Computed values

hybrid DFT (HSE06) predicts that YRu$_{2}$Ga$_{2}$C [P4/mmm] (remark: without LO-TO splitting) has a highest Γ-point phonon frequency of 498 cm⁻¹. r2SCAN+D3(BJ) predicts that GaBrI$_{2}$ [C2/m] (external pressure of 1.5 GPa) (remark: without LO-TO splitting) has a highest Γ-point phonon frequency of 286 cm⁻¹. DFT-PBEsol gives CGe$_{9}$Si$_{2}$ [P3m1] (remark: without LO-TO splitting) a highest Γ-point phonon frequency of 606 cm⁻¹. DFT (r2SCAN) gives Cd$_{5}$MgSSe$_{5}$ [R3] (remark: without LO-TO splitting) a highest Γ-point phonon frequency of 282 cm⁻¹. DFT (r2SCAN) gives Y$_{4}$S$_{2}$TeSeH$_{4}$ [C2/m] (keeping the La$_{4}$S$_{2}$TeSeH$_{4}$ lattice) (remark: without LO-TO splitting) a highest Γ-point phonon frequency of 912 cm⁻¹. PET-OMat-S (machine-learned potential) predicts that CaPd$_{2}$Sn [R-3m] (uniaxial [1-100] strain of +1.5%) (remark: without LO-TO splitting) has a highest Γ-point phonon frequency of 214 cm⁻¹. DFT (r2SCAN) predicts that Sb4AlNAs4 [I-4] (remark: without LO-TO splitting) has a highest Γ-point phonon frequency of 390 cm⁻¹. DFT-PBEsol predicts that Mo$_{2}$NiGa [F-43m] (keeping the Fe$_{2}$NiGa lattice) (remark: without LO-TO splitting) has a highest Γ-point phonon frequency of 320 cm⁻¹. hybrid DFT (HSE06) gives Na$_{2}$PtSe$_{2}$ [Cmc2$_{1}$] (uniaxial [010] strain of -1.2%) (remark: without LO-TO splitting) a highest Γ-point phonon frequency of 229 cm⁻¹. DFT-PBEsol predicts that Y2LuAlS6 [R3] (on the lattice of Y2ScAlS6) (remark: without LO-TO splitting) has a highest Γ-point phonon frequency of 359 cm⁻¹. Experiment gives unstrained InSb (zinc blende, F-43m) a highest zone-centre phonon of 180 cm⁻¹ (Raman spectroscopy). DFT-PBEsol predicts that InSb (uniaxial [110] strain of +2.4%) (remark: without LO-TO splitting) has a highest Γ-point phonon frequency of 174 cm⁻¹. r2SCAN+D3(BJ) gives MgAgI$_{3}$ [R-3] (remark: without LO-TO splitting) a highest Γ-point phonon frequency of 234 cm⁻¹. PET-OMAD-S (machine-learned potential) predicts that Al$_{3}$AsSb$_{2}$ [P3m1] (remark: without LO-TO splitting) has a highest Γ-point phonon frequency of 345 cm⁻¹. PET-MAD-S 1.6 (machine-learned potential) predicts that TiNbSiGe [Pmm2] (remark: doubtful: it relaxed to a cell whose proportions differ from the given one's by over 8%; without LO-TO splitting) has a highest Γ-point phonon frequency of 389 cm⁻¹. hybrid DFT (HSE06) predicts that Mn$_{3}$Pt [P6$_{3}$/mmc] (keeping the Mn$_{3}$Pb lattice) (remark: without LO-TO splitting) has a highest Γ-point phonon frequency of 183 cm⁻¹. PET-MAD-S 1.6 (machine-learned potential) predicts that BaSiF$_{6}$ [Fm-3m] (remark: without LO-TO splitting) has a highest Γ-point phonon frequency of 706 cm⁻¹. Stillinger-Weber (force field) predicts that ordered Cd$_{0.75}$Zn$_{0.25}$S$_{0.25}$Te$_{0.75}$ [R3m] (remark: without LO-TO splitting) has a highest Γ-point phonon frequency of 341 cm⁻¹. DFT-PBEsol gives LaPdGeC [P4/nmm] (remark: without LO-TO splitting) a highest Γ-point phonon frequency of 723 cm⁻¹. DFT (r2SCAN) predicts that ordered Hf$_{0.5}$Ti$_{0.5}$SiC$_{2}$ [P3m1] (remark: without LO-TO splitting) has a highest Γ-point phonon frequency of 831 cm⁻¹. In the lab, unstrained SrO (Fm-3m) shows a highest zone-centre phonon of 224 cm⁻¹. DFT (LDA) gives rock-salt SrO [Fm-3m] ((001)-plane biaxial strain: -0.8%) (remark: without LO-TO splitting) a highest Γ-point phonon frequency of 236 cm⁻¹. Experimentally, InAs (P63mc) has a highest zone-centre phonon of 217.2 cm⁻¹ (nanostructure, 78 K, Raman scattering). DFT-PBEsol gives wurtzite InAs [P63mc] (remark: without LO-TO splitting) a highest Γ-point phonon frequency of 211 cm⁻¹. DFT (r2SCAN) gives TiSi$_{3}$C$_{4}$ [P3m1] (external pressure of 5 GPa) (remark: without LO-TO splitting) a highest Γ-point phonon frequency of 897 cm⁻¹. hybrid DFT (HSE06) gives NbRu2Cu [P4/mmm] (remark: without LO-TO splitting) a highest Γ-point phonon frequency of 247 cm⁻¹. rVV10 predicts that NiSe2 [P-3m1] (remark: without LO-TO splitting) has a highest Γ-point phonon frequency of 246 cm⁻¹.